crystal; symmetry; case; method; result; lab value
Y2LuMn3O9; P63cm; -; DFT-r2SCAN; maximum local spin moment 3.690 μB; -
rhombohedral ZnSnO3; R32, no. 155; (0001)-plane biaxial strain: +2.4%; GW (G₀W₀@PBE); calculated min. direct gap 2.271 eV; unstrained ZnSnO3 (R-3): band gap = 3.7 eV (powder, optical absorption)